DFT results

Within PBEsol, Sc3Zr3MnSb2 (space group P-62m) is found to have a density of states within about 0.2 eV of the Fermi level of 1.212 states/eV per atom, a spin polarisation near the Fermi level of 10.21 % and a largest spin moment on one atom of 0.801 μB.
MnIrCoSn (space group F-43m, cubic) was studied in PBEsol, where its volume equals 14.2 Å³/atom.
Within DD-r2SCANH, Zr4N2O5 (space group I4cm, tetragonal) (+2% isotropic strain within the (110) plane) is found to have a theoretical band gap of 3.93 eV.
Sn5S3Se2 (space group Immm) was studied in LDA (remark: doubtful: it includes the strain energy of another functional's geometry), where its formation energy equals -0.44 eV/atom.
C7H7NO2S4 (space group P2_1/c, monoclinic) (pressurized to 3 GPa) was studied in MGGAC (remark: doubtful), where its hole mass (harmonic mean over directions) equals 4.546 m_e.
In2BiSe (space group Fd-3m) was studied in HSE06, where its theoretical band gap equals 0.00 eV.
Within HSE06, HfScIr2 (space group Pm-3m, cubic) is found to have a theoretical band gap of 0.00 eV.
Within PBEsol, Bi2Si3O9 (space group P63/m) (+1.5% biaxial strain in the (10-10) plane) is found to have a theoretical smallest direct gap of 3.504 eV.
NiCO3 (space group R-3c) (+2% uniaxial strain along [1-100]) was studied in r2SCAN (remark: not the ground state), where its hole mass (harmonic mean over directions) equals 1.658 m_e, its largest spin moment on one atom equals 1.707 μB, its energy relative to the unstrained cell equals 2.537 meV/atom and its uniaxial stress, positive in tension equals 4.781 GPa. When NiCO3 (R-3c) is measured, the ordered moment is 1.9 μB (for Ni, at 4.5 K, by neutron diffraction, on a powder).
Within rev-vdW-DF2, SbS2 (space group C2/m, monoclinic) is found to have an electron effective mass of 0.44 m_e.
Cu3AgGa5 (space group I-4m2, tetragonal) was studied in PBEsol, where its volume equals 16.0 Å³/atom.
Within EV93, CaNa2I4 (space group C2/m, monoclinic) (remark: doubtful) is found to have an electron effective mass of 0.92 m_e.
beryllium silicon nitride (space group Pca2_1, orthorhombic) was studied in PET-MAD-S 1.6 (machine-learned potential), where its volume equals 8.5 Å³/atom. Experiment gives BeSiN2 (Pna21) a volume of 8.36 Å³/atom (diffraction).
Within BEEF-vdW, B6P5As (space group Cm, monoclinic) (sheared by +2.25% between the [001] and [010] axes) is found to have a hole mass (harmonic mean over directions) of 0.281 m_e.
ZrCuF6 (space group Fm-3m, cubic) (cell parameters taken from ZrAuF6) was studied in PBEsol+DMFT, where its largest lasting moment of a d shell in the paramagnet equals 0.980 μB and its largest instantaneous moment of a d shell equals 0.991 μB.
Within GFN1-xTB (tight binding), SnMo3SSe7 (space group P3m1) (remark: doubtful: it relaxed to a cell whose proportions differ from the given one's by over 8%) is found to have a volume of 19.6 Å³/atom.